Simulation summary

Within GLLB-SC, Y₂GeMoS₈ [I4̄m2] (-3% (001) biaxial strain) is found to have a theoretical smallest direct gap of 1.667 eV.
InGaAlP₃ [P3m1] (+2.25% (112̄0) biaxial strain) was studied in LAK, where its theoretical smallest direct gap equals 1.849 eV.
Within HSE06@PBE, ordered Ge₀.₂₅Si₀.₇₅ [P2/m] is found to have a theoretical smallest direct gap of 0.964 eV.
Within HSE06@PBE, orthorhombic caustic soda is found to have a theoretical smallest direct gap of 4.907 eV.
TiO2(B) [C2/m] was studied in PBE0, where its theoretical smallest direct gap equals 5.342 eV. Experiment gives TiO2 (anatase, I41/amd) a smallest direct gap of 3.98 eV (experiment quoted from earlier work).
3C-carborundum [F4̄3m] (+2% (111) biaxial strain) was studied in GW (G0W0@PBE), where its theoretical smallest direct gap equals 5.348 eV. Experimentally, unstrained SiC (3C, F-43m) has a smallest direct gap of 5.8 eV (X5v-X1c critical point transition, assigned with band calculation, reflectivity).
Within SCAN, Pb2HfZrO6 [I4mm] (at 5 GPa) is found to have a theoretical smallest direct gap of 2.941 eV.
Within HSE06@PBE, ordered Hf₀.₅Zr₀.₅O₂ [I4₁/a] (+3% (001) biaxial strain) is found to have a theoretical smallest direct gap of 5.777 eV.
TaVO₅ [P2₁/m] was studied in r2SCAN, where its theoretical smallest direct gap equals 2.032 eV.
Within HSE06@PBE, HfPtS₄ [P2/m] (+0.8% (100) biaxial strain) is found to have a theoretical smallest direct gap of 1.736 eV.
Within PBE+D3(BJ), bismuth oxyselenide [I4/mmm] is found to have a theoretical smallest direct gap of 1.502 eV.
Within r2SCAN, AgBiNCl [R3m] (at 1.5 GPa) is found to have a theoretical smallest direct gap of 1.631 eV.